Task: estimate the r2SCAN+D3(BJ) result for Zr3MoPt2Si3 (Amm2).
Answer: formation energy -1.1 eV atom⁻¹

Task: estimate the PBEsol result for WMoPtAl (F-43m).
Answer: atomic volume 15 A^3/atom

Task: estimate the HSE06 result for Br1 Ca2 Sb1 (No. 166).
Answer: calculated min. direct gap 1.538 eV

Q: What does vdW-DF3-opt2 give for Al3 Cu2 Pt1 Rh2 (No. 35)?
A: The formation energy is -0.6 eV atom⁻¹.

Q: What does r2SCAN give for Cd1 Cu1 O2 (No. 122)?
A: The DOS within ~0.2 eV of E_F is 0.376 states/eV per atom, the degree of spin polarisation around E_F is -97.30 % and the highest spin magnetic moment among all atomic sites is 0.631 μB.

Task: estimate the HSE06 result for ordered Si0.5Sn0.5 (No. 156) ((10-10)-plane biaxial strain: +2.4%).
Answer: calculated E_gap 0.0 eV

Task: estimate the r2SCAN result for Pt2 Ti1 (No. 63).
Answer: formation energy -0.9 eV atom⁻¹

Q: What does PBEsol give for Ag1 Al1 Te2 (No. 115)?
A: The elastic stiffness constant C13 is 43.16 GPa, the elastic stiffness constant C33 is 66.90 GPa, the elastic stiffness constant C44 is 21.75 GPa, the VRH Poisson's ratio is 0.353, the speed of sound (longitudinal, polycrystalline) is 3.653 km/s and the transverse sound velocity v_t of the polycrystalline aggregate is 1.742 km/s.

Q: What does optB86b-vdW give for Al1 B1 Cr2 (No. 194) (-1.6% [11-20] uniaxial strain)?
A: The DOS within ~0.2 eV of E_F is 0.892 states/eV per atom.

Q: What does HSE06 give for Al2 La1 Zn2 (No. 123)?
A: The elastic stiffness constant C33 is 136.5 GPa, the elastic stiffness constant C44 is 78.43 GPa, the VRH Poisson's ratio is 0.179, the speed of sound (longitudinal, polycrystalline) is 5.460 km/s, the transverse sound velocity v_t of the polycrystalline aggregate is 3.413 km/s and the θ_D from the mean sound velocity is 411.8 K.

Q: What does PBEsol give for Sn8SSe3Te4 (R-3m)?
A: The formation energy is -0.4 eV atom⁻¹.

Task: estimate the r2SCAN result for monoclinic HfO2 (P21/c).
Answer: modulus of rigidity (Hill average) 107.2 GPa, modulus of elasticity (Hill average) 275.4 GPa, VRH Poisson's ratio 0.284, speed of sound (longitudinal, polycrystalline) 5.893 km/s and transverse sound velocity v_t of the polycrystalline aggregate 3.236 km/s
Experimentally, HfO2 (P21/c) has a shear modulus of 109.2 GPa (powder, sonic resonance at room temperature) and a Young's modulus of 240 GPa (monoclinic, 298 K). Experimentally, HfO2 (phase not stated) has a Poisson's ratio of 0.2.

Task: estimate the DD-RSH-CAM result for Rb3TlCl4 (I4/mmm) (+1.5% biaxial strain in the (100) plane).
Answer: calculated min. direct gap 6.618 eV

Q: What does PET-OMat-S (machine-learned potential) give for Au4 Mg3 Zr1 (No. 229)?
A: The incompressibility is 86 GPa.

Task: estimate the rVV10 result for Nb1 Pt2 S6 Se2 Ta1 (No. 8) ((001)-plane biaxial strain: -4.5%).
Answer: unit-cell edge length a 10.96 Å, length of lattice vector b 6.750 Å, unit-cell parameter c 8.301 Å, mass density 7.324 g/cc, average distance from each atom to its closest neighbor 2.444 Å and shortest Nb nearest-neighbour distance 2.385 Å

Task: estimate the PBEsol result for As4 Sr3 Tl2 (No. 12).
Answer: average Tl-site bond length (4 nearest neighbors) 2.789 Å

Task: estimate the PBEsol result for Ge1 Pt4 (No. 65).
Answer: DOS within ~0.4 eV of E_F 0.580 states/eV per atom and maximum phonon frequency at Γ (simulation cell) 263.5 cm⁻¹

Q: What does PBEsol give for CaF2-type NiSi2 ((111)-plane biaxial strain: +3.6%)?
A: The DOS within ~0.2 eV of E_F is 0.329 states/eV per atom, the avg. Fermi velocity v_F is 6.499 10⁵ m/s, the polarization-averaged intraband plasma energy is 5.853 eV, the ħω_p,ab is 6.050 eV, the Drude ħω_p (c-axis component) is 5.438 eV and the bulk resistivity × MFP, directional mean is 11.54 10⁻¹⁶ Ω m².
When unstrained NiSi2 (Fm-3m) is measured, the plasma energy is 4.6 eV (Drude fit to optical constants). When unstrained NiSi2 (Fm-3m) is measured, the plasma energy is 4.6 eV.

Task: estimate the HSE06 result for Br6 Ca2 In1 Na1 (No. 146).
Answer: atomic volume 34 A^3/atom

Q: What does HSE06 give for Cu1 Gd1 O2 (No. 194)?
A: The highest spin magnetic moment among all atomic sites is 6.936 μB.

Task: estimate the r2SCAN result for Be1 Cd3 Te4 (No. 38).
Answer: mass density 5.584 g/cc, average distance from each atom to its closest neighbor 2.652 Å, unit-cell edge length a 4.462 Å, length of lattice vector b 8.966 Å, unit-cell parameter c 12.73 Å and average Be-site bond length (4 nearest neighbors) 2.557 Å

Q: What does HSE06 give for Ba1 Cu1 Ga3 (No. 107) (in the BaCuSn3 lattice)?
A: The calculated E_gap is 0.0 eV.

Q: What does r2SCAN give for Al3 Ga1 In1 N5 (No. 44)?
A: The atomic volume is 9 A^3/atom.

Task: estimate the rMS-RPBEl result for RbAg3Te2 (P-3m1).
Answer: formation energy -0.4 eV atom⁻¹